Calculated properties

## L21 GdPd₂In
BEEF-vdW results
minimum optical phonon frequency ω_min at the Γ point (imaginary modes negative): 70.65 cm⁻¹

## infinite-layer LaNiO₂, (001) biaxial strain, ε = -2.4%
HSE results
remark: doubtful
minimum optical phonon frequency ω_min at the Γ point (imaginary modes negative): -191.8 cm⁻¹

## CsTaOBrCl3 (P1)
HSE06+D3(BJ) results
theoretical bandgap energy: 3.8 eV

## NaMnSb (P4/nmm), -1.5% uniaxial strain along [100], other dimensions held
GGA-PBEsol results
theoretical bandgap energy: 0.4 eV

## Fe₃CoNi₂ (Pmmm)
PET-OMat-S (machine-learned potential) results
V/N: 11 Å³ per atom

## NiWSe₄ (P2/c)
r²SCAN results
minimum optical phonon frequency ω_min at the Γ point (imaginary modes negative): -64.04 cm⁻¹

## NaAlSi (P6̄m2)
rSCAN results
heat of formation: 0.0 eV atom⁻¹

## BaRuAs (P4/nmm)
MACE-MPA-0 (machine-learned potential) results
polycrystalline shear modulus in the Voigt-Reuss-Hill approximation: 12.54 GPa
Hill-averaged Young's modulus: 32.82 GPa
elastic tensor component C11: 91.48 GPa
elastic tensor component C12: 23.05 GPa
elastic tensor component C13: 9.33 GPa
elastic tensor component C33: 31.03 GPa

## TaCuGaAl (Pmmm)
GGA-PBEsol results
theoretical bandgap energy: 0.0 eV

## BaIn₂O₄ (I4₁/amd), using the BaAu₂O₄ cell parameters
HSE results
theoretical minimum direct energy gap: 3.290 eV
experiment: unstrained BaIn2O4 (monoclinic, P21/c): band gap 2.8 eV (powder, diffuse reflectance)

## Fe₆CoNi₂Pd₃ (C2/m)
PET-OMat-S (machine-learned potential) results
heat of formation: 0.0 eV atom⁻¹

## PtS (P4₂/mmc), ε_[100] = -0.5%, uniaxial
CHGNet 0.3.0 (machine-learned potential) results
V/N: 19 Å³ per atom
experiment: unstrained PtS (P42/mmc): volume 18.36 Å³/atom (diffraction)